DFT results

Calculations on a (001) film of ZrGe3 (about 10 Å thick, with Hf for the outermost Zr) with DFT-HSE06 (remark: doubtful: this k-mesh is coarse for a metal) yield a work function Φ of 4.32 eV.

With DFT-r2SCAN, we obtain for Zr₃Sc₂N₄ [No. 164] (remark: doubtful: the average over energy may be far from the value at the Fermi level itself, and can even change the other way) a density of states N(E) averaged over approximately E_F ± 0.2 eV of 0.348 states/eV per atom.

Calculations on the neutral v(Mo) defect (site 1 of 2) in ordered Ta₀.₅Nb₀.₅Mo₂P₃ [No. 187] (supercell size: 48 atoms) with SOGGA yield a density of states N(E) averaged over approximately E_F ± 0.4 eV of 0.427 states/eV per atom.

Calculations on the Sr(La) defect in CuPdLaCa [No. 216] (1/8 substitution) with DFT-HSE06 yield a density of states N(E) averaged over approximately E_F ± 0.4 eV of 0.538 states/eV per atom.

With DFT-r2SCAN, we obtain for the (110) InZnScMg surface [No. 216] (12.0 Å slab) a work function Φ of 4.20 eV.

Calculations on Ga substituting for Ni in NiTa2O6 [P42/mnm] (1 in 4) with PBEsol+DMFT yield a largest long-lived d-shell local moment in the paramagnetic state of 1.858 μ_B and a maximum short-time (τ = 0) d-shell moment of 1.905 μ_B.

Calculations on the (110) wolframite-type MoMgO₄ surface (7.2 Å slab) with DFT-r2SCAN yield a surface energy per unit area of 0.82 J m⁻².

With rev-vdW-DF2, we obtain for Hf substituting for Zr in ZrCoSi [Pnma] (1 in 8) a density of states N(E) averaged over approximately E_F ± 0.4 eV of 0.704 states/eV per atom.

With DFT-PBEsol, we obtain for the F(O) defect (site 4 of 5) in ordered Y₂Hf₀.₅Zr₀.₅O₅ [No. 2] (1/20 substitution) (remark: doubtful: the moment doesn't fit the electron count, so bands are partly filled on this k-mesh) a total magnetic moment per cell of 0.749 μ_B and a maximum site-projected spin moment of 0.133 μ_B.

With DFT-PBEsol, we obtain for the (100) NiLaGe surface [No. 129] (4.2 Å slab) a work function Φ of 2.95 eV.

Calculations on PtIr₂Fe [No. 119] with MS-PBEl yield a net spin moment of 0.86 μB per atom.

With DFT-r2SCAN, we obtain for the Ga(Si) defect (site 1 of 2) in ordered MoCoGe₀.₂₅Si₀.₇₅ [No. 5] (1/9 substitution) an energy of substitution of 0.85 eV.

With r²SCAN+SOC, we obtain for the (010) surface of Zr6IrCu5 [Cmmm] (13.6 Å film) a work function Φ of 3.71 eV.

With DFT-HSE06, we obtain for the Fe(Ni) defect (site 2 of 2) in kagome-staircase V₂Ni₃O₈ (1/6 substitution) an energy of substitution of -0.18 eV.

With TM, we obtain for a (010)-oriented slab of Rh₅V (approximately 11 Å thick, with Pd on the outermost Rh sites) a work function Φ of 4.71 eV.

Calculations on Al₂CuTi₃ [No. 10] with DFT-PBEsol yield a density of states N(E) averaged over approximately E_F ± 0.4 eV of 0.963 states/eV per atom.

In the lab, ZnTe (P63mc) shows a band gap of 2.3 eV (nanostructure, micro-photoluminescence of single nanowires at room temperature). With DSH, we obtain for the Sc(Zn) defect in wurtzite ZnTe (1/18 substitution) (remark: doubtful: the step to a band edge, which was taken from another method's bands, may not hold here) a calculated widest band gap in the vicinity of the Fermi level of 2.154 eV.

Calculations on the (112̄0) BiKSSe surface [No. 160] (8.3 Å slab) with HSE12s yield an ionization energy of 4.86 eV.

With DFT-r2SCAN, we obtain for the As(Mg) defect in MoMgN₂ [No. 194] (1/8 substitution) an energy of substitution of 6.93 eV.

Calculations on the neutral v(P) defect (site 1 of 4) in In₆P₄AsSb [No. 5] (36-atom supercell, referenced to the pure elements) with DFT (LDA) (remark: doubtful: it includes the strain energy of another functional's geometry) yield a formation energy of 2.60 eV.

With DFT-r2SCAN, we obtain for the Bi(Hf) defect in Ni₂HfSi₂ [No. 139] (1/5 substitution) an energy of substitution of 4.73 eV.

With AM05, we obtain for the (112̄0) ZnPtSr surface [No. 194] (4.3 Å slab) (remark: doubtful) a density of states N(E) averaged over approximately E_F ± 0.2 eV of 0.349 states/eV per atom.

Calculations on ordered Cu₂MgSi₀.₅Ge₀.₅Se₂S₂ [No. 38] with DFT-HSE06 yield a formation energy per atom of -0.72 eV per atom.

With DFT-PBEsol, we obtain for the (100) MnMg₃O₄ surface [No. 139] (10.6 Å slab) (remark: not the ground state) a work function Φ of 2.00 eV.